Simulation summary

With DFT-PBE, we obtain for CrB-type HfAl (Cmcm) (at 15 GPa) an electronic DOS in a window of about ±0.2 eV centered on the Fermi energy of 0.522 states/eV per atom and an average Fermi velocity of 4.956 10⁵ m/s. Calculations on B$_4$PN$_3$ (P-43m) with B3LYP yield a calculated lowest direct bandgap of 3.493 eV. Experimentally, unstrained YNi2B2C (I4/mmm) has a band gap of 0 eV (a metal, no gap). Calculations on yttrium nickel borocarbide (I4/mmm) (+3% isotropic strain within the (110) plane) with DFT-PBEsol yield a calculated energy gap of 0.0 eV. With DFT-PBEsol, we obtain for TiTa3NbC5 (R3m) (-3% uniaxial strain along [0001]) an electronic DOS in a window of about ±0.2 eV centered on the Fermi energy of 0.284 states/eV per atom, a strain energy of 14.37 meV atom⁻¹ and a stress along the uniaxial loading direction (positive for tension) of -14.13 GPa.